DFT results

SCAN predicts that aluminum phosphate (I-4, #82) has a volume per atom of 15 Å^3/atom. When AlPO4 (P3221) is measured, the volume is 12.88 Å³/atom (298 K, diffraction).